AM05 gives PbMgSnSe3 (Imm2) a conduction-band effective mass of 0.19 mₑ.
LDA gives CaZn2SiAs (I4mm) a density of states N(E) averaged over approximately E_F ± 0.2 eV of 0.303 states/eV per atom.
r2SCAN gives HfCr2SiC4 (P3m1) (remark: doubtful; without LO-TO splitting) a highest phonon wavenumber at q = 0 (without LO–TO splitting) of 724 cm⁻¹.
HSE06 predicts that Ba5S4Se (C2/m) has an atomic volume of 33.6 Å^3/atom.
r2SCAN+D3(BJ)-ATM predicts that CsRb3H4Se4 (P1) (-2% uniaxial strain along [100]) has an orientationally averaged electronic relative permittivity ε_r,∞ of 2.878 and a polarization-averaged long-wavelength refractive index of 1.696.
LDA predicts that Sn3TeS3Se2 (Cm) has a density of states N(E) averaged over approximately E_F ± 0.2 eV of 0.098 states/eV per atom.
HSE06 predicts that layered LiMoO2 (R-3m) (pressure: 4 GPa) (remark: without LO-TO splitting) has a highest phonon wavenumber at q = 0 (without LO–TO splitting) of 693 cm⁻¹.
PBEsol predicts that PtAgCu2 (I4/mmm) has a density of states N(E) averaged over approximately E_F ± 0.2 eV of 0.277 states/eV per atom, a Fermi-surface average of v_F of 8.681 10⁵ m/s, a Voigt–Reuss–Hill shear modulus of 53.64 GPa, a VRH-averaged elastic modulus E of 146.5 GPa, an elastic constant C11 of 259.5 GPa and an elastic constant C12 of 120.3 GPa.
AFQMC predicts that CsH2N (P1) has an atomization energy per atom of 2.968 eV/atom.
r2SCAN+SOC gives SnSi4C (Imm2) (at 12 GPa) an atomic volume of 16.8 Å^3/atom.
r2SCAN gives GdScO2 (R-3m) (lattice fixed to that of LuScO2) a largest local magnetic moment (spin contribution) of 6.833 Bohr magnetons.
PBEsol gives BeCdZn2Te4 (P-4m2) a K_0 of 50 GPa.
optB88-vdW predicts that Ga4Bi3Sb (P-43m) has a density of states N(E) averaged over approximately E_F ± 0.4 eV of 0.125 states/eV per atom and a formation energy referenced to the F-43m phases of GaSb and GaBi of 5.322 meV per atom.
r2SCAN gives ZrIrCoAl (F-43m) ((001) in-plane biaxial strain of -1.2%) an atomic volume of 14.9 Å^3/atom.
WC gives BeHF (I212121) a theoretical minimum direct band gap of 6.276 eV.
LDA gives Rb4OSe (P4/mmm) (remark: without LO-TO splitting) a highest phonon wavenumber at q = 0 (without LO–TO splitting) of 209 cm⁻¹.
r2SCAN gives TiNbPd4 (Pmmm) a theoretical band-gap energy of 0.00 eV.
r2SCAN predicts that Cd5MgSe4Te2 (P3m1) has an atomic volume of 30.5 Å^3/atom.
r2SCAN gives MgNiAgIn (F-43m) an atomic volume of 16.5 Å^3/atom.
Measurements on AlN (P63mc) find a thermal conductivity of 285 W/(m K) (295 K). r2SCAN predicts that cubic AlN (F-43m) has a lattice thermal conductivity (κ_xx + κ_yy + κ_zz)/3 at 300 K of 306.7 W/m-K and an average κ_L at 300 K (isotopically pure) of 307.2 W/m-K.
HSE06 predicts that VMoTaO6 (P4_2nm) (remark: not the ground state) has a largest local magnetic moment (spin contribution) of 1.659 Bohr magnetons.
HSE06 gives HgZnTe2 (P3m1) a mass density of 6.727 g/cm3, an average nearest-neighbor distance of 2.726 Å, an a-axis length of 4.483 Å, a lattice constant c of 14.78 Å and a mean bond length between the Te site and its 4 nearest neighbours of 2.756 Å.
BEEF-vdW predicts that CuInAlGa3O8 (R3m) has a density of states N(E) averaged over approximately E_F ± 0.4 eV of 0.415 states/eV per atom.
HSE12 gives ZrGe (Cmcm) (+3% biaxial strain in the (001) plane, other dimensions held) a density of states N(E) averaged over approximately E_F ± 0.2 eV of 0.288 states/eV per atom, a Fermi-surface average of v_F of 4.965 10⁵ m/s, a strain energy of 31.66 meV per atom and an average of the two in-plane principal stresses (tension taken as positive) of 8.403 GPa.